DFT results

Crystal & Space group & Case & Functional & Remark & Theoretical VBM–CBM gap [eV] & observed \\
\hline
Mg$_3$CdO$_4$ & No. 221 & under biaxial strain of -1% in the (111) plane & HSE06 & - & 2.65 & - \\
MnNiP$_2$S$_6$ & No. 5 & -3.6% (001) biaxial strain, out-of-plane dimension fixed & LDA & - & 0.00 & - \\
Ti8CN7 & Cmmm & - & PBE & - & 0.00 & - \\
Ga$_2$TeSe & - & two-dimensional (2D) nanosheet, uniaxially strained in-plane by +1%, normal to a shortest lattice vector & HSE06@PBE & - & 1.89 & - \\
WMoGe$_2$Si$_2$ & No. 8 & under biaxial strain of -1% in the (010) plane & revTPSS & - & 0.00 & - \\
SiH4 & Cmcm & on the lattice of GeH4 & r2SCAN & - & 0.00 & - \\
Zr$_2$TiC$_3$ & No. 164 & - & revPBE & - & 0.00 & - \\
NaAu$_3$S$_2$ & No. 12 & at 6 GPa & PBE & - & 0.00 & - \\
SnCdSe$_2$ & No. 166 & - & r2SCAN & doubtful: the gap is so narrow that the bands may be crossed or inverted & 0.09 & - \\
open-framework silicon (Si24) & No. 63 & - & HSE06 & - & 1.09 & band gap 1.3 eV (Si24, orthorhombic, direct, approximate value) \\
InAl$_5$P$_2$As$_4$ & No. 25 & under biaxial strain of +2.4% in the (010) plane & GW (G₀W₀@PBE) & - & 1.70 & - \\
HfZrO$_3$Te & No. 25 & - & PBE & doubtful: it relaxed to a cell whose proportions differ from the given one's by over 8% & 0.92 & - \\
SnGe$_4$S$_2$Se$_3$ & No. 160 & - & r2SCAN+rVV10 & - & 0.41 & - \\
InBN$_2$ & No. 166 & - & LDA & - & 0.35 & - \\
TiSi3O8 & P-4m2 & -1% uniaxial strain along [001] & PBEsol+D3(BJ)-ATM & - & 4.28 & - \\
Al4P3As & Pm & +1.5% biaxial strain in the (100) plane, other dimensions held & HSE06@PBE & - & 2.17 & - \\
BiSbSeTe$_2$ & - & two-dimensional (2D) nanosheet & HSE06@PBE & - & 1.13 & - \\
omega-zirconium & No. 191 & - & PBEsol & - & 0.00 & band gap 0 eV (ω, a metal, no gap) \\
SrSnO$_3$ (strontium stannate) & No. 127 & under biaxial strain of -0.75% in the (001) plane & HSE06@PBE & - & 2.97 & unstrained SrSnO3 (orthorhombic perovskite, Pnma): band gap 4.27 eV (indirect) \\
AlTaSe$_4$ & No. 187 & - & TPSS & - & 0.00 & - \\
InAlN$_2$ & No. 187 & - & PBE+D3(BJ)-ATM+SOC & - & 0.75 & Al0.5In0.5N (alloy, wurtzite, P63mc): optical gap 2.56 eV (film, sputtered on sapphire, degenerate n-type 10^20-10^21 cm-3, Burstein-Moss shifted) \\
Al3As2Sb & P3m1 & +1.5% biaxial strain in the (10-10) plane, other dimensions held & GW (G₀W₀@PBE) & - & 1.25 & - \\
CdZn$_3$Se$_4$ & No. 25 & under biaxial strain of +3.6% in the (100) plane & HSE06@PBE & - & 1.35 & CdZn3Se4 (alloy, F-43m): band gap 2.46 eV (film, 15 K, photoluminescence) \\
InGa$_2$P$_3$ & No. 186 & - & PBE & - & 0.80 & - \\
In$_3$NAs$_2$ & No. 119 & - & B3LYP & - & 0.00 & - \\
Zr$_2$Ti$_3$N$_5$ & No. 12 & [001] axis strained uniaxially by +1% & r2SCAN & - & 0.00 & - \\
Sn2SSe & Amm2 & at 0.5 GPa & HSE06@PBE & - & 0.81 & - \\
Ca$_3$SnI$_8$ & No. 156 & +1% (0001) biaxial strain, out-of-plane dimension fixed & HSE06@PBE & - & 2.71 & - \\
MnP-type nickel monosilicide & - & [010] axis strained uniaxially by +1% & PBEsol & - & 0.00 & unstrained NiSi (Pnma): band gap 0 eV (metallic, no gap) \\
Hf3TaC4 & P4/mmm & - & LDA & - & 0.00 & - \\
Ta2O5 & Pmmn & +1.5% uniaxial strain along [001], other dimensions held & revPBE & - & 2.32 & unstrained Ta2O5 (phase not stated): band gap 3.9 eV \\
ScAlO3 & R3c & +1% uniaxial strain along [1-100] & SCAN & - & 5.24 & - \\